DFT-PBEsol predicts that In1 Pd7 [Fm-3m, no. 225] has a cell volume per atom of 15.0 Å³/atom.
DFT-PBEsol gives Mg5SSe4 [Immm] (+3.6% uniaxial strain along [010]) a cell volume per atom of 20.1 Å³/atom.
DFT-PBEsol gives La2 N2 Zn1 [I4/mmm, no. 139] a cell volume per atom of 17.5 Å³/atom.
r²SCAN+D3(BJ) gives As1 Ge1 Na1 [P3m1, no. 156] a cell volume per atom of 23.0 Å³/atom.
PET-OMat-S (machine-learned potential) predicts that As2 Li2 Mg1 Zn1 [P-4m2, no. 115] (2/2 superlattice) has a cell volume per atom of 18.8 Å³/atom.
DFT-r2SCAN predicts that Ag1 Au6 Li1 [Cmmm, no. 65] (uniaxial strain ∥ [010]: +0.75%) has a cell volume per atom of 17.0 Å³/atom.
GFN1-xTB (tight binding) gives Pb4 Se1 Te3 [P4/mmm, no. 123] (biaxial ε∥ = -1.5%, (110) plane) a cell volume per atom of 28.3 Å³/atom.
DFT-PBEsol predicts that Ba1 Br2 F2 Pb1 [P4mm, no. 99] has a cell volume per atom of 22.9 Å³/atom.
HSE03 gives Au2 Ga1 Pb1 Zn1 [P3m1, no. 156] a cell volume per atom of 22.2 Å³/atom.
PET-OMat-S (machine-learned potential) predicts that Cr1 Mo1 W1 [Fmm2, no. 42] has a cell volume per atom of 14.6 Å³/atom.
DFT-PBEsol predicts that LiInO2 [I41/amd] has a cell volume per atom of 10.9 Å³/atom.
HISS gives Sr2ZnBi2 [Cmc21] a cell volume per atom of 34.0 Å³/atom.
r²SCAN+D3(BJ) predicts that CsLiSnBr6 [P312] has a cell volume per atom of 37.1 Å³/atom.
When unstrained PbHfO3 (Pbam) is measured, the volume is 13.97 Å³/atom (diffraction). DFT-r2SCAN predicts that PbHfO3 [R3m] (-2.25% biaxial strain in the (0001) plane) has a cell volume per atom of 13.9 Å³/atom.
r²SCAN+rVV10 gives beryllium selenide (BeSe) [P-3m1, no. 164] a cell volume per atom of 18.5 Å³/atom.
PBE0-1/3 predicts that In2 Se1 Sn1 [I-42d, no. 122] has a cell volume per atom of 32.5 Å³/atom.